DFT results

| Crystal | Symmetry | System | measured | Theory | Remark | Result |
|---|---|---|---|---|---|---|
| rhombohedral Ag<sub>2</sub>Ge<sub>2</sub>O<sub>3</sub> | R-3m | pressurized to 6 GPa | - | PW91 | - | calculated band gap 0.75 eV |
| GeSn5N8 | Pm | +3% biaxial strain in the (001) plane, other dimensions held | - | DFT (PBE) | - | mean distance to the nearest neighbour 2.026 Å; shortest distance from Ge to its first shell of neighbours 1.880 Å; longest distance from Ge to its first shell of neighbours 2.012 Å |
| Nb<sub>2</sub>SSe<sub>3</sub> | - | 2D form, +1.5% equibiaxial in-plane strain | - | r2SCAN meta-GGA | - | density of states within about 0.2 eV of the Fermi level 0.730 states/eV per atom |
| orthorhombic Ge<sub>2</sub>NbSi<sub>8</sub>Zr | Amm2 | - | - | r2SCAN meta-GGA | - | formation energy 0.09 eV/atom |
| HfNbSi2 | Cmmm | - | - | DFT (PBEsol) | doubtful | mean Fermi velocity 4.737 10⁵ m/s |
| h-BN | - | pressurized to 1.5 GPa | - | mBJ | doubtful | hole mass (harmonic mean over directions) 1.308 m_e |
| orthorhombic C<sub>4</sub>IrSc<sub>3</sub> | Immm | - | C4IrSc3 (C2/m): volume = 11.57 Å³/atom (diffraction) | SevenNet-0 (machine-learned potential) | - | volume 11.8 Å³/atom |
| monoclinic MoTaW<sub>2</sub> | C2/m | C2/m site ordering, fraction of unlike pairs = 67% | - | DFT (PBEsol) | - | energy relative to the C2/m order with 44% unlike pairs -8.574 meV/atom |
| trigonal CGeSn<sub>2</sub> | P3m1 | - | - | r2SCAN meta-GGA | - | lowest optical phonon at the zone centre (negative if imaginary) 51.84 cm⁻¹ |
| HfGeSi2O8 | C2/m | - | - | PET-MAD-S 1.6 (machine-learned potential) | without LO-TO splitting | highest zone-center phonon 880 cm-1 |
| rhombohedral Co<sub>2</sub>CrFe<sub>3</sub>O<sub>8</sub> | R-3m | -0.75% biaxial strain parallel to (0001) | unstrained CoFe1.5Cr0.5O4 (alloy, Fd-3m): saturation moment per atom = 0.416 μB (5 K, SQUID hysteresis loop to 5 T) | DFT (PBE) | - | magnetic moment 0.62 μB/atom |
| cubic K<sub>2</sub>O<sub>3</sub>Sn<sub>2</sub> | - | +0.8% biaxial strain parallel to (111) | unstrained K2O3Sn2 (R-3m): volume = 21.28 Å³/atom (diffraction) | PET-MAD-S 1.6 (machine-learned potential) | - | volume 21.1 Å³/atom |
| rhombohedral Pb<sub>5</sub>S<sub>3</sub>Te<sub>2</sub> | R-3m | - | - | vdW-DF-cx | - | volume 29.4 Å³/atom |
| hexagonal CTa | P6<sub>3</sub>mc | - | - | revPBE | - | density of states within about 0.4 eV of the Fermi level 0.368 states/eV per atom |
| trigonal Pb<sub>7</sub>Si<sub>4</sub>Sn<sub>5</sub> | P3m1 | - | - | MACE-MPA-0 (machine-learned potential) | - | formation energy 0.29 eV/atom |
| monoclinic NbO<sub>10</sub>Ta<sub>3</sub> | Pm | +2% biaxial strain parallel to (001) | - | SevenNet-l3i5 (machine-learned potential) | - | volume 14.6 Å³/atom |
| Ge2VSbTe5 | P3m1 | - | - | rev-vdW-DF2 | - | lattice constant a 4.160 Å; lattice constant c 16.67 Å; density 6.356 g/cm³; mean distance to the nearest neighbour 2.876 Å |
| monoclinic CrCsP<sub>2</sub>Se<sub>7</sub> | C2 | - | - | HSEsol | - | largest spin moment on one atom 3.159 μB |
| rutile O<sub>2</sub>V | P4<sub>2</sub>/mnm | - | formation enthalpy = -713 kJ/mol, or -2.46 eV/atom (tetragonal) | r2SCAN meta-GGA | doubtful: it includes the strain energy of another functional's geometry | formation energy -2.64 eV/atom |
| monoclinic Ni<sub>3</sub>PdSi<sub>4</sub> | Pm | - | - | DFT (PBEsol) | - | density of states within about 0.2 eV of the Fermi level 0.288 states/eV per atom |
| orthorhombic VW | Cmmm | -2% biaxial strain parallel to (001) | - | MACE-MPA-0 (machine-learned potential) | - | energy relative to the unstrained cell 18.01 meV/atom; mean in-plane stress, positive in tension -9.994 GPa |
| hexagonal Fe<sub>4</sub>Sb<sub>2</sub>Zr<sub>3</sub> | P-62m | +4.5% strain applied along the [11-20] axis | - | DFT (PBEsol) | - | lattice constant a 6.585 Å; lattice constant c 3.875 Å; density 8.231 g/cm³; mean distance to the nearest neighbour 2.475 Å; shortest distance from Fe to its first shell of neighbours 2.385 Å; longest distance from Fe to its first shell of neighbours 2.930 Å |
| hexagonal CoRu<sub>5</sub> | P-6m2 | - | - | DFT (PBEsol) | - | spin polarisation near the Fermi level -1.62 % |
| tetragonal O<sub>2</sub>PbTeTi | I4mm | pressurized to 5 GPa | - | DFT (PBE) | - | density of states within about 0.2 eV of the Fermi level 0.263 states/eV per atom |
| orthorhombic NbO<sub>4</sub>Y | Cmmm | - | NbO4Y (monoclinic fergusonite, C2/c): band gap = 4.56 eV (powder, 300 K, diffuse reflectance) | HSE06@PBE | - | calculated band gap 4.31 eV |
| HfSnTe4 | P-3m1, trigonal | - | - | DFT (PBE) | - | density of states within about 0.2 eV of the Fermi level 0.349 states/eV per atom |
| rhombohedral BiLi<sub>3</sub>S<sub>3</sub> | R3c | pressurized to 5 GPa | - | DFT (PBEsol) | - | lattice constant a 10.36 Å; lattice constant c 7.534 Å; density 4.638 g/cm³; mean distance to the nearest neighbour 2.424 Å; shortest distance from S to its first shell of neighbours 2.396 Å; longest distance from S to its first shell of neighbours 2.591 Å |
| rhombohedral AlGa<sub>2</sub>InS<sub>6</sub> | R3 | +1.2% biaxial strain parallel to (0001) | - | DFT (PBEsol) | - | hole mass (harmonic mean over directions) 0.631 m_e; energy relative to the unstrained cell 2.995 meV/atom; mean in-plane stress, positive in tension 2.221 GPa |
| trigonal Al<sub>2</sub>AsP | P3m1 | at the lattice parameters of Ga<sub>2</sub>PAs | - | DFT (PBEsol) | - | calculated band gap 1.19 eV |
| AlSb | - | 2D form | - | DFT (PBEsol) | - | electron affinity 4.64 eV |
| GaScO3 | R32 | - | - | DFT (PBEsol) | - | density 5.058 g/cm³; mean distance to the nearest neighbour 1.994 Å; lattice constant a 5.154 Å; lattice constant c 13.93 Å; mean distance from the Sc site to its 6 nearest neighbours 2.111 Å |
| t-HfO<sub>2</sub> | - | +1.5% biaxial strain parallel to (001) | - | DFT (PBE) | doubtful | lowest optical phonon at the zone centre (negative if imaginary) -61.67 cm⁻¹ |